DFT-HSE06 run on CrVO4-type InPO4 in Cmcm, orthorhombic finished: computed band gap = 4.7 eV; vs experimental value: band gap 4.5 eV (orthorhombic)
DFT-HSE06 run on Pb2ClF5 in I4mm finished: computed band gap = 3.3 eV
DFT-HSE06 run on Cu2HgSnTe4 in I-42m, +2.25% biaxial strain in the (001) plane finished: computed band gap = 0.3 eV
GW (G₀W₀@r2SCAN) run on rock salt MgSe in Fm-3m, cubic finished: computed band gap = 3.3 eV; vs experimental value: MgSe (zinc blende, F-43m): band gap 4.05 eV (300 K)
DFT-r2SCAN run on CaMg2Cu3 in P4/mmm, tetragonal finished: computed band gap = 0.0 eV
SCAN0 run on BAl2As3 in P3m1 finished: computed band gap = 2.0 eV
DD-PBE0 run on HfTiSi2O8 in C222, orthorhombic, -0.75% uniaxial deformation along [010] finished: computed band gap = 4.8 eV
B3PW91 run on InGaAl2N4 in Pmm2, orthorhombic finished: computed band gap = 3.4 eV
DFT-PBEsol run on Mg2SiGeAs4 in I-4, tetragonal finished: computed band gap = 1.1 eV
WC run on Pb3STe2 in P-3m1, trigonal finished: computed band gap = 0.4 eV
LMBJ run on B4P2AsSb in Pmm2, at 5 GPa finished: computed band gap = 1.1 eV
r2SCANh run on HfS3 in P2_1/m, monoclinic, +5.4% shear, axes [100] and [010] finished: computed band gap = 1.8 eV; vs experimental value: unstrained HfS3 (monoclinic P2_1/m, P21/m): band gap 2.45 eV (single crystal, UV-VIS absorption)